Simulation summary

Crystal & Symmetry & Case & measured & Theory & Result \\
\hline
WMoS$_2$Te$_2$ & - & freestanding sheet & - & DFT (PBE) & lattice parameter a 3.315 Å; cell length b 5.982 Å; mean nearest-neighbor separation 2.534 Å; thickness d from the bottommost to the topmost atom 3.842 Å; minimum distance from W to its nearest neighbors 2.393 Å; distance from W to its farthest first-shell neighbor 2.824 Å \\
A15 Mo$_3$Ga & - & pressure: 3 GPa & Mo3Ga (A15, Pm-3n) at ambient pressure: a = 4.944 Å & DFT (PBE) & lattice parameter a 4.943 Å; mass density 9.832 g/cm^3; mean nearest-neighbor separation 2.545 Å; minimum distance from Ga to its nearest neighbors 2.763 Å; distance from Ga to its farthest first-shell neighbor 2.763 Å; change in cell volume -1.279 % \\
CrWB$_2$ & #38 & +2.4% isotropic strain within the (100) plane & - & DFT-LDA & lattice parameter a 2.928 Å; cell length b 3.102 Å; lattice parameter c 8.306 Å; mass density 11.34 g/cm^3; mean nearest-neighbor separation 2.012 Å; minimum distance from B to its nearest neighbors 1.781 Å \\
W$_2$MoSi$_6$ & #21 & +3% isotropic strain within the (001) plane & - & DFT (PBE) & lattice parameter a 4.751 Å; cell length b 8.238 Å; lattice parameter c 6.511 Å; mass density 8.238 g/cm^3; mean nearest-neighbor separation 2.558 Å; minimum distance from W to its nearest neighbors 2.576 Å \\
AgCuIn & Cm & +1% biaxial strain in the (001) plane & - & DFT (PBEsol) & lattice parameter a 13.57 Å; cell length b 4.512 Å; lattice parameter c 7.867 Å; mass density 9.621 g/cm^3; mean nearest-neighbor separation 2.680 Å; minimum distance from Cu to its nearest neighbors 2.601 Å \\
Dy$_3$Ni$_6$Si$_2$ & #229 & - & a = 8.764 Å (X-ray powder diffraction) & DFT (PBE) & lattice parameter a 8.754 Å \\
Ni$_6$GaSi & #123 & +2% axial strain in the [110] direction & - & DFT-LDA & lattice parameter a 3.499 Å; lattice parameter c 6.828 Å; mass density 8.938 g/cm^3; mean nearest-neighbor separation 2.419 Å; minimum distance from Ga to its nearest neighbors 2.451 Å; distance from Ga to its farthest first-shell neighbor 2.498 Å \\
RbKMnAs$_2$ & #63 & - & - & DFT (PBE) & lattice parameter a 6.776 Å; cell length b 16.18 Å; lattice parameter c 5.597 Å \\
CoNiO3 & R-3 & -3% biaxial strain in the (0001) plane & - & DFT (PBEsol) & lattice parameter a 4.638 Å; lattice parameter c 13.43 Å; mass density 6.596 g/cm^3; mean nearest-neighbor separation 1.848 Å; minimum distance from O to its nearest neighbors 1.838 Å; distance from O to its farthest first-shell neighbor 1.976 Å \\
La$_3$NbO$_7$ & #63 & +1.2% axial strain in the [100] direction & La3NbO7 (Cmcm): a = 11.176, b = 7.639, c = 7.761 Å (polycrystal, X-ray diffraction, on the paper's own axes) & r2SCAN meta-GGA & lattice parameter a 11.32 Å; cell length b 7.518 Å; lattice parameter c 7.743 Å; mass density 6.267 g/cm^3; mean nearest-neighbor separation 2.161 Å; minimum distance from O to its nearest neighbors 1.996 Å \\
fluorite-type CoSi$_2$ & - & - & a = 5.365 Å (fluorite, 298 K), density 4.9 g/cm³ (300 K) & r2SCAN meta-GGA & lattice parameter a 5.313 Å; mass density 5.096 g/cm^3; mean nearest-neighbor separation 2.301 Å; minimum distance from Co to its nearest neighbors 2.301 Å; distance from Co to its farthest first-shell neighbor 2.301 Å \\
PbTi2SnO6 & P4/mmm & at 4.5 GPa & - & r2SCAN meta-GGA & lattice parameter a 3.896 Å; lattice parameter c 7.792 Å; mass density 7.266 g/cm^3; mean nearest-neighbor separation 2.106 Å; minimum distance from O to its nearest neighbors 1.938 Å; distance from O to its farthest first-shell neighbor 1.958 Å \\
Mg$_8$Fe$_3$Sn & #185 & - & - & DFT (PBE) & lattice parameter a 7.905 Å; lattice parameter c 8.647 Å \\
Ge5Si2C & P3m1 & -0.5% biaxial strain in the (0001) plane & - & DFT-LDA & lattice parameter a 3.736 Å; lattice parameter c 12.38 Å; mass density 4.784 g/cm^3; mean nearest-neighbor separation 2.211 Å; minimum distance from Ge to its nearest neighbors 2.232 Å; distance from Ge to its farthest first-shell neighbor 2.441 Å \\
Ga$_2$SeS & #186 & - & - & PBE+D3(BJ) & lattice parameter a 3.680 Å; lattice parameter c 15.68 Å; mass density 4.524 g/cm^3; mean nearest-neighbor separation 2.408 Å; minimum distance from Ga to its nearest neighbors 2.370 Å; distance from Ga to its farthest first-shell neighbor 2.449 Å \\
VAu4Zn9 & C2/m & - & - & DFT (PBE) & lattice parameter a 11.09 Å; cell length b 7.531 Å; lattice parameter c 5.519 Å; β (conventional cell) 98.40 ° \\